Calculated properties

At the revPBE level, Bi1 Li1 Pb1 (No. 216) shows a lowest Γ-point phonon frequency excluding acoustic modes (imaginary reported as negative) of 81.13 1/cm.
At the DFT (PBE) level, Ge1 Li8 O8 Si1 (No. 38) shows a ΔH_f of -2.2 eV/atom.
At the PBE+D4 level, Al1 Ga1 (No. 166) ((0001) biaxial strain, ε = -1%) (remark: doubtful: the k-mesh, or the interpolation on it, may be too coarse) shows a volume per atom of 16 Å³ per atom.
According to DFT (PBEsol), Cu2 Mg1 (No. 191) (remark: doubtful) has a DOS within ~0.2 eV of E_F of 0.386 states/eV per atom and a mean Fermi speed of 8.803 10⁵ m/s.
At the DFT (PBEsol) level, Cd1 Mg1 S4 Zn2 (No. 156) ((0001) biaxial strain, ε = -1.5%) shows an effective mass of electrons of 0.18 m_e.
According to DFT (PBEsol), N8 Si5 Zr1 (No. 82) (using the GeSi5N8 cell parameters) has an effective mass of electrons of 1.04 m_e.
At the DFT (PBEsol) level, α-sodium hexafluoroarsenate (remark: doubtful) shows a length of lattice vector a of 5.276 Å. Measurements on NaAsF6 (R-3) find a = 5.336, c = 13.979 Å (powder XRD).
According to r2SCAN meta-GGA, Cu1 Fe6 Pt1 (No. 123) has a DOS within ~0.2 eV of E_F of 0.847 states/eV per atom, a spin polarization near E_F of -70.23 % and a maximum site-projected spin moment of 2.999 μB.
At the rev-vdW-DF2 level, AlB4N4P (Cm) shows a ΔH_f of -0.7 eV/atom.
According to DFT (PBE), Ba3N (P63/mcm) (+1% uniaxial strain along [0001], other dimensions held) has a theoretical electronic band gap of 0.0 eV. In experiments on unstrained Ba3N (P63/mcm), the band gap is 0 eV (metallic, no gap).
At the DFT (PBEsol) level, B2 lithium auride (remark: doubtful) shows a volume per atom of 14 Å³ per atom.
At the DFT (PBEsol) level, Bi2 O8 Sr3 (No. 166) shows a theoretical electronic band gap of 1.2 eV.
According to r2SCAN meta-GGA, O10 Ta3 V1 (No. 6) (+1.5% biaxial strain in (100), no Poisson relaxation) has a theoretical electronic band gap of 1.7 eV.
According to DFT-LDA, CuPt-ordered InGaAs2 (R3m) has a volume per atom of 25 Å³ per atom.
According to PBE+D3(BJ), selenium (No. 152) (+3% biaxial strain in (0001), no Poisson relaxation) (remark: doubtful) has a mean high-frequency relative permittivity of 16.76. When unstrained Se (gray (trigonal), P3121) is measured, the electronic permittivity is 11.6 (along c, high frequency).
At the PBE0@PBE level, Al2B3N5 (C2) shows a theoretical direct band gap of 5.798 eV.
According to MACE-MPA-0 (machine-learned potential), Ba2 Mn1 O6 Sn1 (No. 164) (uniaxial strain ∥ [0001]: +1%) has an elastic strain energy of 0.921 meV per atom and an applied uniaxial stress (σ > 0 for tension) of 1.855 GPa.
According to DFT (PBEsol), GeSi7 (Cm) has a distance from germanium to the closest atom in its first coordination shell of 2.391 Å and a distance from Ge to its farthest first-shell neighbor of 2.405 Å.
At the EAM (force field) level, L12 trinickel aluminide shows an isotropic shear modulus μ (Hill approximation) of 43.51 GPa, a Young's modulus E in the Hill approximation of 115.8 GPa, an elastic stiffness constant C11 of 146.2 GPa, an elastic stiffness constant C12 of 98.27 GPa, an elastic stiffness constant C44 of 64.84 GPa and a ν_VRH of 0.331. When it is measured, the shear modulus is 77.3 GPa (L1_2), the Young's modulus is 203.1 GPa (polycrystal, 298 K), the C11 is 224 GPa (single crystal), the C12 is 148 GPa (L1_2, single crystal, 298 K), the C44 is 125 GPa (quoted from Yoo) and the Poisson's ratio is 0.305 (polycrystal, 298 K).
At the DFT (PBEsol) level, Al1 N5 Sc4 (No. 166) shows a mass per unit volume of 4.345 g/cm³, a nearest-neighbor distance averaged over all atoms of 2.186 Å, a length of lattice vector a of 3.110 Å, a c-axis length of 37.90 Å and an average of the 6 shortest interatomic distances from the Al site of 2.119 Å.
According to rev-vdW-DF2, Ba2 Hf1 O6 Zr1 (No. 225) (under an applied pressure of 6 GPa) has an effective mass of electrons of 0.46 m_e.
According to revPBE, Hf2 Se8 Ti1 Zr1 (No. 111) has a theoretical direct band gap of 0.316 eV.
At the optB88-vdW level, AgAl5S8 (F-43m) shows an effective mass of electrons of 0.21 m_e.
At the PBE+U level, Ag1 Co1 O8 V3 (No. 8) shows a maximum site-projected spin moment of 2.680 μB.